First-principles data

Si5Ge2Sn3 in R3m, No. 160 | DFT (PBE) | calculated energy band gap: 0.00 eV
Zn8S7Te in P3m1, No. 156 | PW91 | calculated energy band gap: 0.40 eV
Sr3HfRuO7 in I4mm, No. 107 | AM05 | calculated energy band gap: 0.00 eV
SrAl2HfO6 in Imm2, No. 44 | AM05 | calculated energy band gap: 4.01 eV
Pb2ZrTiO6 in I4mm, -0.75% biaxial strain in the (001) plane | PBEsol0 | calculated energy band gap: 4.00 eV
SrCaTi2O6 in I-42m, No. 121, ε_biax = -4.5% in the (001) plane | GW (G0W0 from PBE) | calculated energy band gap: 3.97 eV
Sr2ZrHfO6 in P4/mmm, No. 123 | HSE06@PBE | calculated energy band gap: 5.31 eV
wurtzite MgTe | PBEsol0 | calculated energy band gap: 3.99 eV; vs measured: band gap = 3.49 eV (β, wurtzite, direct)
RuCoNiSi6 in P3m1, No. 156, ε_biax = -0.75% in the (0001) plane | DFT (PBE) | calculated energy band gap: 0.00 eV
Li2H2OS in Pm | HSE06@PBE | calculated energy band gap: 4.26 eV
ZrTi6PtSi8 in Pm, No. 6, uniaxial [001] strain of +2.25% | DFT (PBEsol) | calculated energy band gap: 0.00 eV
HfTiIr2Si4 in Pm, No. 6, [010] axis strained by -3%, remaining dimensions unchanged | DFT (PBEsol) | calculated energy band gap: 0.00 eV
Zn3InAlO6 in R3m, No. 160, uniaxial [1-100] strain of -3.6% | DFT (PBEsol) | calculated energy band gap: 1.21 eV
L12 MnPt3 in Pm-3m, no spin | DFT (PBEsol) | calculated energy band gap: 0.00 eV
O3Br, sheet | HSE06@PBE | calculated energy band gap: 2.59 eV
Pb2HfNbO6 in P4/mmm, +2.4% biaxial strain in the (110) plane | SCAN | calculated energy band gap: 0.00 eV
Sb2SeTe2 in R3m | r2SCAN+rVV10 | calculated energy band gap: 0.23 eV; vs measured: Sb2SeTe2 (alloy, R-3m): band gap = 0.24 eV (300 K, infrared transmission)
SnGePCl, isolated sheet | HSE03 | calculated energy band gap: 1.41 eV
matlockite-type SrFCl in P4/nmm, No. 129 | GW (G0W0 from PBE) | calculated energy band gap: 8.67 eV
Pb5C4Ge in Imm2, No. 44 | DFT-LDA | calculated energy band gap: 0.00 eV
CdSnSbBi in Pmm2, No. 25, ε_biax = -1% in the (100) plane | rev-vdW-DF2 | calculated energy band gap: 0.00 eV
Pb4SeTe3 in P3m1 | HSEsol | calculated energy band gap: 1.44 eV
HfZr2SnS8 in I-4, No. 82 | r2SCAN meta-GGA | calculated energy band gap: 1.21 eV
K2SeBr6 in Fm-3m, +1% uniaxial strain along [111] | HSE06@PBE | calculated energy band gap: 2.44 eV
W2Mo2Se3Te5 in P3m1, No. 156, uniaxial [0001] strain of -2% | optB88-vdW | calculated energy band gap: 0.34 eV
InAlN2 in P3m1, No. 156, uniaxial [0001] strain of -1.5% | GW (G0W0 from PBE) | calculated energy band gap: 1.52 eV; vs measured: Al0.5In0.5N (alloy, wurtzite, P63mc): optical gap = 2.56 eV (film, sputtered on sapphire, degenerate n-type 10^20-10^21 cm-3, Burstein-Moss shifted)
MgHgSe2 in R3m, No. 160 | r2SCAN0 | calculated energy band gap: 2.09 eV
Hf3Ru3BiAs2 in P3, No. 143 | LAK | calculated energy band gap: 0.00 eV
In2Ga3P5 in R3m, No. 160 | AM05 | calculated energy band gap: 0.85 eV; vs measured: Ga0.6In0.4P (alloy, F-43m): band gap = 1.85 eV (approximate; 30-35 nm film made by In ion implantation of GaP(111) and annealing)
SnGeSeTe in Pm, No. 6 | rVV10 | calculated energy band gap: 0.43 eV
ScGaN2 in P-3m1, No. 164 | GW (G0W0 from PBEsol) | calculated energy band gap: 1.44 eV
Sc2TaNbO8 in P2, No. 3 | GW (G0W0 from PBE) | calculated energy band gap: 5.42 eV